Simulation summary

GGA-PBEsol run on InAlTe3 in R-3 finished: volume = 29.1 Å³/atom
PET-MAD-S 1.6 (machine-learned potential) run on NaTh in #65 finished: volume = 30.8 Å³/atom
DFT-LDA run on zinc-blende HfC in F-43m finished: volume = 15.3 Å³/atom
SevenNet-l3i5+D3(BJ) (machine-learned potential) run on ordered Ge0.25Sn0.25Si0.5O2 in #10 finished: volume = 9.3 Å³/atom
WC run on CuAu-ordered Ga2SbAs in P-4m2 finished: volume = 25.8 Å³/atom
GGA-PBE run on Cs4MnCoS4 in #23 finished: volume = 33.3 Å³/atom
GGA-PBEsol run on Ga3As2Sb in #44 finished: volume = 24.8 Å³/atom
GGA-PBE run on NiCu2Al in #156 finished: volume = 12.4 Å³/atom
MEAM (force field) run on D022 TiAl3 in I4/mmm (remark: doubtful: it relaxed to a cell whose proportions differ from the given one's by over 8%) finished: volume = 16.4 Å³/atom
PET-MAD-S 1.6 (machine-learned potential) run on ordered Sc0.6Al0.4N in #71 finished: volume = 10.1 Å³/atom
MACE-MPA-0+D3(BJ) (machine-learned potential) run on tetragonal BiOCl finished: volume = 18.6 Å³/atom; vs measured: volume 18.49 Å³/atom (293 K, diffraction)
GGA-PBEsol run on B12AsP in #160 finished: volume = 8.9 Å³/atom
MACE-MPA-0 (machine-learned potential) run on PbGeSi8 in #8 finished: volume = 22.5 Å³/atom
r2SCAN meta-GGA run on HfSnW2O10 in #6 finished: volume = 12.8 Å³/atom
PET-OMat-S (machine-learned potential) run on FeCoSi4 in #166 finished: volume = 13.0 Å³/atom
GGA-PBE run on WMoGe2Si2 in Amm2 finished: volume = 14.5 Å³/atom
GGA-PBE run on ordered Ca0.5Sr0.5O2 in #97 finished: volume = 13.2 Å³/atom
GGA-PBE run on Si7Ge in Cm finished: volume = 20.9 Å³/atom
GGA-PBEsol run on PdIr in R-3m finished: volume = 14.3 Å³/atom
MACE-MPA-0 (machine-learned potential) run on α-cristobalite SiO2 in P41212 finished: volume = 15.5 Å³/atom; vs measured: volume 14.11 Å³/atom (10 K, diffraction)
PET-OMAD-S (machine-learned potential) run on SiSn in R-3m finished: volume = 26.9 Å³/atom
GGA-PBEsol run on ordered Sn0.5Si0.5O2 in #4 finished: volume = 14.6 Å³/atom
GGA-PBE run on Ge2Si2N4SO in Cm finished: volume = 13.5 Å³/atom
GGA-PBEsol run on AlInGaAs3 in #1 finished: volume = 24.4 Å³/atom